When As₂YbZn₂ (P3̄m1) is calculated with PET-OMat-S (machine-learned potential) (remark: doubtful: it relaxed to a cell whose proportions differ from the given one's by over 8%), the mean atomic volume is 20.4 A^3/atom.
When Au₂ScZn (Fm3̄m) is calculated with r²SCAN+D3(BJ)-ATM, the mean atomic volume is 17.2 A^3/atom.
When AgInMgSe₃ (Cm) is calculated with r²SCAN, the mean atomic volume is 27.4 A^3/atom.
We ran HSE06 on Cd₂S₃Se₂Zn₃ (R3m) and found that its mean atomic volume is 23.4 A^3/atom.
When CuTa₅ (P1̄) is calculated with HSE06, the mean atomic volume is 17.2 A^3/atom.
When KMg₂RbSb₂ (P4mm) is calculated with PBEsol, the mean atomic volume is 32.4 A^3/atom.
When O₈Ti₃W (Immm) is calculated with r²SCAN, the mean atomic volume is 10.7 A^3/atom.
We ran PET-OMat-S (machine-learned potential) on Y3NiAl3Ge2 (P-62m) and found that its mean atomic volume is 19.4 A^3/atom. In experiments on Y3NiAl3Ge2 (P-62m), the volume is 19.31 Å³/atom (diffraction).
We ran HSE06 on AlGa₂O₆Sc (C2/c) and found that its mean atomic volume is 10.7 A^3/atom.
We ran PBEsol on Al₂Ga₃N₂P₃ (Cm) and found that its mean atomic volume is 16.0 A^3/atom.
When BaCuSe₂ (P4/nmm) is calculated with r²SCAN, the mean atomic volume is 25.6 A^3/atom.
We ran PET-OMat-S (machine-learned potential) on Ba₆Ni₂O₅S₃ (C2) and found that its mean atomic volume is 24.1 A^3/atom.
When LaMgPd₂Zn (I4̄m2) is calculated with PBEsol, the mean atomic volume is 19.7 A^3/atom.
We ran PBEsol on IrMo (P4/mmm) and found that its mean atomic volume is 14.5 A^3/atom. As measured, IrMo (Pmma) has a volume of 14.64 Å³/atom (diffraction).
We ran r²SCAN on I₅Na₄Tl (Immm) and found that its mean atomic volume is 36.1 A^3/atom.
When Mn2AlGa5 (C222) is calculated with PBEsol, the mean atomic volume is 13.8 A^3/atom.